HSEsol predicts that a two-dimensional structure of ordered Hf0.5Zr0.5Se2 (-1.2% uniaxial strain in its plane, at right angles to a shortest lattice vector) has a calculated band gap of 0.9 eV. PBE0 gives SrPbPI (space group Pmm2) (on the lattice of BaPbPI) a calculated band gap of 1.3 eV. PBE+D3(BJ) gives HfSnSSe3 (space group P3m1) (-3% biaxial strain in the (0001) plane) (remark: doubtful: the gap is so narrow that the bands may be crossed or inverted) a calculated band gap of 0.1 eV. HSE gives ordered In0.5Ga0.5As (space group P3m1) (-0.75% biaxial strain in the (11-20) plane) a calculated band gap of 0.4 eV. In the lab, In0.5Ga0.5As (alloy) shows a band gap of 0.8 eV (polycrystal, 100 K, direct, n = 5e16 to 2.5e18 cm-3, photoconductivity). GW (G0W0 from LDA) predicts that ordered Sn0.25Si0.75 (space group P-4m2) has a calculated band gap of 0.6 eV. HSE predicts that BN (space group P-6m2) has a calculated band gap of 5.6 eV. Measurements on it find an optical gap of 6.04 eV (deep-UV cryogenic micro-photoluminescence of the exciton). PW91 predicts that Cu3Au-type PdCu3 has a calculated band gap of 0.0 eV. Measurements on PdCu3 (Fm-3m) find a band gap of 0 eV (a metal, no gap). HSE06@PBE predicts that In4Te3S (space group Cmmm) (+0.8% biaxial strain in the (001) plane) has a calculated band gap of 0.5 eV. PBEsol+SOC gives B2 LuIr (space group Pm-3m) (-0.5% biaxial strain in the (001) plane) a calculated band gap of 0.0 eV. WC predicts that ordered Cd0.5Zn0.5S (space group P6_3mc) (+2% biaxial strain in the (10-10) plane) has a calculated band gap of 1.1 eV. PBE0+D4 gives CdZnSeS (space group Pmm2) a calculated band gap of 2.5 eV. As measured, Cd0.5Zn0.5S0.5Se0.5 (wurtzite, P63mc) has a band gap of 2.45 eV (film, 300 K, optical transmission). PBE+D3(BJ) predicts that La2Si3O9 (space group P63/m) has a calculated band gap of 4.5 eV. r²SCAN gives Sc5C3N (space group P6_3mc) (remark: doubtful: so small a gap may close between the k-points) a calculated band gap of 0.1 eV. GW (G0W0 from PBE) predicts that GeS2 (space group P4_2/nmc) has a calculated band gap of 2.2 eV. When GeS2 (phase not stated) is measured, the band gap is 3.4 eV. GGA-PBEsol gives Ba3SrZr2O8 (space group Amm2) a calculated band gap of 3.0 eV. GGA-PBEsol predicts that LiCuIn2Te4 (space group I-4) (+3% biaxial strain in the (001) plane) has a calculated band gap of 0.5 eV. HSE06@PBE gives InAl3NAs3 (space group Cm) a calculated band gap of 1.1 eV. HSE06@PBE gives 1T-HfS2 (space group P-3m1) (+2% biaxial strain in the (0001) plane) a calculated band gap of 1.9 eV. In the lab, unstrained HfS2 (P-3m1) shows a band gap of 1.96 eV. r²SCAN predicts that 2H-WSSe (+5.4% shear strain between [0001] and [11-20]) has a calculated band gap of 0.9 eV. Experiment gives WSSe (P3m1) an optical gap of 1.84 eV (film, 1 layer, photoluminescence band centre). PW91 predicts that SnGe2STe2 (space group Cm) (+1% uniaxial strain along [010]) has a calculated band gap of 0.6 eV. RPBE predicts that TiMoN2 (space group P3m1) has a calculated band gap of 0.0 eV. GGA-PBE gives AuAgAl (space group R3m) (+2.4% shear strain between [0001] and [11-20]) a calculated band gap of 0.0 eV. r²SCAN predicts that ordered Cd0.2Zn0.8Se (space group I-4m2) (-1% biaxial strain in the (100) plane) has a calculated band gap of 1.7 eV. When Cd0.2Zn0.8Se (alloy, zincblende, F-43m) is measured, the band gap is 2.37 eV (film, 300 K, spectroscopic ellipsometry). B3LYP gives cubic SrTiO3 (-0.5% uniaxial strain along [001]) a calculated band gap of 3.6 eV. In experiments on unstrained SrTiO3 (Pm-3m), the band gap is 3.2 eV (bulk). PBE0@PBE predicts that ilmenite-type LiTaO3 (space group R-3) has a calculated band gap of 6.9 eV. Experimentally, LiTaO3 (R3c) has a band gap of 4.7 eV. HSE06@PBE predicts that BaPbSn2O6 (space group P4/mmm) (+1.2% shear strain between [100] and [001]) has a calculated band gap of 2.9 eV. rSCAN predicts that Pd3PtSe4S4 (space group P-1) (-1.5% biaxial strain in the (001) plane) has a calculated band gap of 0.3 eV. LDA predicts that ordered Mg0.5Zn0.5O (space group R3m) (+1.2% uniaxial strain along [11-20]) has a calculated band gap of 1.5 eV. Measurements on Mg0.5Zn0.5O (alloy) find a band gap of 4.5 eV (film). HSE06@PBE predicts that MgCd2O3 (space group P-3m1) (+1% biaxial strain in the (0001) plane) has a calculated band gap of 1.8 eV. GW (G0W0 from PBE) predicts that RbInClBr (space group P4mm) has a calculated band gap of 4.1 eV. r²SCAN gives Pb2ZrTiO6 (space group P4mm) (+2.4% biaxial strain in the (001) plane) a calculated band gap of 2.1 eV. HSE gives MgSiP2 (space group P3m1) a calculated band gap of 0.4 eV. In experiments on MgSiP2 (chalcopyrite, I-42d), the band gap is 2.34 eV (UV-vis-NIR transmittance).